Simulation summary

Within GGA-PBEsol, dolomite CaMgC2O6 (+0.8% uniaxial deformation along [11-20]) (remark: without LO-TO splitting) is found to have a highest zone-center phonon of 1437 cm-1. In experiments on unstrained CaMgC2O6 (R-3), the highest zone-centre phonon is 1441 cm⁻¹ (295 K, Raman).
CaFeSi2 in Cmcm was studied in PET-OMat-S (machine-learned potential) (remark: without LO-TO splitting), where its highest zone-center phonon equals 403 cm-1.
Within PET-OMat-S (machine-learned potential), InGa2Y3N6 in Amm2 (remark: without LO-TO splitting) is found to have a highest zone-center phonon of 660 cm-1.
Ta2TiSiC4 in P3m1 was studied in PET-MAD-S 1.6 (machine-learned potential) (remark: without LO-TO splitting), where its highest zone-center phonon equals 785 cm-1.
Y2CrPt3Si4 in P-4m2 was studied in GGA-PBEsol (remark: without LO-TO splitting), where its highest zone-center phonon equals 389 cm-1.
Within PET-OMat-S (machine-learned potential), Ta2NbVC3 in Cm (remark: without LO-TO splitting) is found to have a highest zone-center phonon of 724 cm-1.
Within GGA-PBEsol, ZrPdAuPb in F-43m (remark: without LO-TO splitting) is found to have a highest zone-center phonon of 123 cm-1.
Ta3Ru3Ga2 in R3m was studied in PET-MAD-S 1.6 (machine-learned potential) (remark: without LO-TO splitting), where its highest zone-center phonon equals 217 cm-1.
Within PET-OMAD-S (machine-learned potential), Nb2MoGa2 in P4/mbm (remark: without LO-TO splitting) is found to have a highest zone-center phonon of 320 cm-1.
AsCl3 in R-3 (8 GPa) was studied in rev-vdW-DF2 (remark: without LO-TO splitting), where its highest zone-center phonon equals 329 cm-1.
Within GAM, Cu3PS4 in P-43m (remark: without LO-TO splitting) is found to have a highest zone-center phonon of 482 cm-1. In the lab, Cu3PS4 (Pmn21) shows a highest zone-centre phonon of 539 cm⁻¹ (298 K, A' mode, IR and Raman).
Within HSE, ZrGa12 in Fm-3m (remark: without LO-TO splitting) is found to have a highest zone-center phonon of 320 cm-1.
C28H12F4N4O2S2 in P-1 (1 GPa) was studied in rVV10 (remark: without LO-TO splitting), where its highest zone-center phonon equals 3138 cm-1.
Within CHGNet 0.3.0 (machine-learned potential), Ca6CrSO7 in F-43m (remark: without LO-TO splitting) is found to have a highest zone-center phonon of 495 cm-1.
Within PET-OMAD-S (machine-learned potential), ScZrP2 in P4/mmm (remark: without LO-TO splitting) is found to have a highest zone-center phonon of 346 cm-1.
Within HSE, V3Pb in Cmcm (remark: without LO-TO splitting) is found to have a highest zone-center phonon of 306 cm-1.